Calculated properties

MgV2O4 in I41/a; r²SCAN+U; average volume per atom 10.7 Å³ per atom [experimental value: MgV2O4 (Fd-3m): volume = 10.66 Å³/atom (diffraction)]
RbSc4S6 in P2_1/m; r2SCAN; net magnetization 0.00 μB per atom
Tl2WO6 in P321; r²SCAN+rVV10; average volume per atom 13.1 Å³ per atom
Al2VO4(PO4) in C2; r2SCAN; crystal density 2.26 g/cm^3; signed distance to the hull of all other phases (positive above) 31 meV/atom; energy of cohesion 5.99 eV atom⁻¹
CdAl2SnN4 in Pc; DD-RSH-CAM with spin-orbit coupling; computed energy by which the lowest direct gap exceeds the band gap with the DD-RSH-CAM functional 0.00 eV
In4AlN5 in P21; r2SCAN; formation energy from the elements -0.39 eV atom⁻¹
BaPb2S3 in Immm, (130) surface plane; r²SCAN+rVV10; surface energy σ 0.38 J/m2
Ti2TaO2N in P3_121, (10-12) surface plane; r2SCAN; surface energy σ 2.12 J/m2
Sr2ScGaSiO3 in P4/nmm; r²SCAN+rVV10; average volume per atom 16.7 Å³ per atom
Ba31CaTi7SiN32 in P1, (110) surface plane; r2SCAN (remark: may be polar); surface energy σ 0.66 J/m2
TlScZr2Se6 in P-31m; r2SCAN; G 15 GPa; E 38 GPa
MgTaAs2 in P63/mmc, (10-11) surface; r2SCAN; electron work function 4.46 eV
Ni2Au3Zn2Ga in P4/nmm; r2SCAN; formation energy from the elements -0.22 eV atom⁻¹
Ta4MoFe in P4/mmm, (103) surface plane; r2SCAN; surface energy σ 2.73 J/m2
Pt3In2 in Pnma; r2SCAN; G 50 GPa; E 137 GPa
Cu4Al4TeS7 in Pm, H_i; the study of a defect (r²SCAN, against HSE06's band edges); defect formation energy (DFE) with E_F at the center of the band gap, under defect-favoring growth conditions 1.12 eV